Calculated properties

Compound	Symmetry	System	Method	Remark	Result	experiment
delafossite LaCuO<sub>2</sub>	-	Cr incorporated on the Cu sublattice (Cr<sub>Cu</sub>), substituted fraction x = 1/8	r2SCAN	-	net spin moment of the cell 5 μB	-
Sr<sub>2</sub>SnO<sub>4</sub>	Cmce	(110) surface plane, 10.4 Å thick	r2SCAN	-	ionization energy 5.29 eV	-
zinc-blende CdS	F-43m	Sb substituting for Cd, 1 in 16	PET-OMAD-S (machine-learned potential)	-	substitution energy 2.14 eV	-
WMoSTe3	Pm	-	HSE06+D3	-	computed band gap 1.19 eV	-
ScFeSi	I4/mmm	(100) surface plane, 3.8 Å thick	PBEsol	-	surface energy 2.26 J/m2	-
Mg2Pb3S3Se2	R3m	(11-20) surface, 4.0 Å film	HISS+SOC	-	electron affinity 3.02 eV	-
SnSb<sub>2</sub>Te<sub>4</sub>	R-3m	Au incorporated on the Sb sublattice (Au<sub>Sb</sub>), substituted fraction x = 1/8	rVV10	-	substitution energy 0.78 eV	-
FeCl<sub>3</sub>	P1	-	vdW-DF-C09	-	largest spin moment on one atom 3.606 μB	FeCl3 (R-3): ordered moment 4.3 μB (for Fe, 4.2 K, neutron diffraction)
TiRuIrSn	I-4m2	neutral Ru-on-Sn antisite (Ru<sub>Sn</sub>), supercell of 32 atoms	r2SCAN-L	-	density of states within about 0.4 eV of the Fermi level 0.388 states/eV per atom	-
SrCuInSe3	P21/m	-	HSE12	-	computed smallest direct gap 1.441 eV	-
L12 Pt<sub>3</sub>In	Pm-3m	Fe incorporated on the Pt sublattice (Fe<sub>Pt</sub>), substituted fraction x = 1/24	HSE06	doubtful	substitution energy -0.55 eV	-
3R-GaSe	-	Sc incorporated on the Ga sublattice (Sc<sub>Ga</sub>) (site 2 of 2), substituted fraction x = 1/14	rVV10	doubtful: this method may have relaxed the cell to another structure than the given one	substitution energy -1.08 eV	-
Sc<sub>3</sub>Sb<sub>2</sub>S	P-3m1	neutral Sb vacancy (V<sub>Sb</sub>), supercell of 24 atoms	r2SCAN	-	mean outward shift of the defect site's first shell of neighbours 0.025 Å; largest shift of a host atom 0.044 Å	-
Ca2PdPtIn	C2	-	PET-OMAD-S (machine-learned potential)	-	shear modulus (Hill average) 26.80 GPa; Young's modulus (Hill average) 71.14 GPa; highest zone-centre vibration of the computed cell 208.2 cm⁻¹; energy of mixing from Ca2Pt2In and Ca2Pd2In in the C2/c structure -1.608 meV/atom; Poisson's ratio (Hill average) 0.327; longitudinal speed of sound in a polycrystal 3.747 km/s	-
SrSbAsO6	P312	neutral As interstitial, 27-atom cell	r2SCAN+rVV10	-	net spin moment of the cell 1 μB; largest spin moment on one atom 0.144 μB	-
Y4CoAg	C2/c	(100) surface, 8.1 Å film	r2SCAN	doubtful: the cells may differ in a second way, such as a distortion that only some of them made, so their differences needn't come from the stated change	work function 3.15 eV	-